Calculated properties

formula & space group & observed & theory & remark & result \\
\hline
ammonium hexachloroplatinate & No. 225 & - & r²SCAN+rVV10 & - & single-crystal elastic constant C11 34.9 GPa; single-crystal elastic constant C12 17.4 GPa; single-crystal elastic constant C44 15.3 GPa \\
SrRhPtGe2 & No. 119 & - & DFT-r2SCAN & - & reflectance trough wavelength 460 nm; reflectance at the dip 40 % \\
HfNb2Au & P4mm & - & DFT-r2SCAN & - & bulk modulus B 161 GPa \\
Li2BaU2S7 & No. 139 & - & r²SCAN shifted to the HSE06 gap & - & refractive index extrapolated to infinite wavelength 2.66; electronic dielectric constant 7.05; index of refraction n for 589 nm light 3.32; birefringence Δn at long wavelengths 0.057; optical birefringence at 589 nm 0.225; direct absorption edge (α = 1 μm⁻¹) 2.15 eV \\
IrBiSb & No. 14 & - & DFT-r2SCAN & - & minimum iridium–antimony bond distance d_min 2.58 angstrom; minimum iridium–bismuth bond distance d_min 2.80 angstrom \\
C21H24O8S2 & No. 1 & - & r²SCAN+rVV10 & - & E_form -0.3 eV per atom \\
strontium metavanadate & No. 12 & - & r²SCAN shifted to the HSE06 gap & - & refractive index at 589 nm approximately along c* 2.15; refractive index n along [010] at λ = 589 nm 2.22; refractive index n at 6° from [100] (λ = 589 nm) 2.35 \\
LaPdSi3 & No. 107 & Debye temperature 397 K (tetragonal BaNiSn3-type, powder, calorimetric, specific heat) & DFT-r2SCAN & metallic, and in good metals electrons carry most of the heat & bulk-to-shear modulus ratio 1.92; compressional wave velocity 5.65 km/s; speed of sound (transverse waves) 3.13 km/s; average sound speed v_avg 3.49 km/s; TD 393 K; amorphous limit of the lattice thermal conductivity 0.95 W/mK \\
CaCrSiO5 & No. 15 & - & r²SCAN+U & - & density-of-states mass of conduction electrons 4.2 m₀; CB effective density of states at 300 K 2.2e+20 cm⁻³; splitting between the lowest CB and the next like-spin CB 0.01 eV; exchange splitting between the conduction band minima of the two spin channels 2.03 eV; effective mass of a hole (m*h) 0.45 m₀; density-of-states mass md* for holes 1.8 m₀ \\
In2CrGeSe6 & No. 15 & - & DFT-HSE06 & - & theoretical band gap 0.5 eV \\
C10H10Cl2N2S2Zn & No. 15 & - & r²SCAN+rVV10 & - & number of electrons in occupied 2p states per N atom 3.6; N 2p-band center vs. VBM (occupied states) -7.21 eV; number of electrons in occupied 1s states per H atom 0.6; H 1s-band center vs. VBM (occupied states) -6.57 eV; number of electrons in occupied 3d states per Zn atom 10; Zn 3d-band center vs. VBM (occupied states) -5.64 eV \\
ordered CaZn2Sn0.5Ge1.5 & No. 115 & - & DFT-r2SCAN & - & unscreened Drude plasma energy 4.27 eV; lowest unscreened intraband plasma energy over electric-field directions 1.24 eV; lowest plasmon frequency 13.61 eV; solar absorptance αs (opaque) 43 %; visible light transmission (VLT) through a 10 nm film 19 %; spectral extent of optical hyperbolicity 0.93 eV \\
Sr2IrC & No. 71 & - & r²SCAN+rVV10 & - & shear modulus 21.5 GPa; modulus of elasticity in tension 54.6 GPa; Poisson's coefficient ν 0.27; D_calc 5.38 g/cm³; hydrostatic bulk modulus 25.7 GPa; universal elastic anisotropy (AU) 13 \\
Y2CmN3 & P-3m1 & - & DFT-r2SCAN & - & average Bader charge of Y 1.97 e; Bader partial charge averaged over Cm sites 1.75 e; average Bader charge of N -1.89 e \\
Tl2PuSe3 & No. 11 & - & r²SCAN+rVV10 & - & mean atomic volume 30 A^3/atom \\
Er2Mo2C3 & No. 12 & - & DFT-r2SCAN & - & number of electrons in occupied 5d states per Er atom 2.0; number of electrons in occupied 4d states per Mo atom 5.0; centre of gravity of the occupied Mo 4d states with respect to the Fermi energy -3.14 eV; number of electrons in occupied 2p states per C atom 3.2; centre of gravity of the occupied C 2p states with respect to the Fermi energy -3.52 eV \\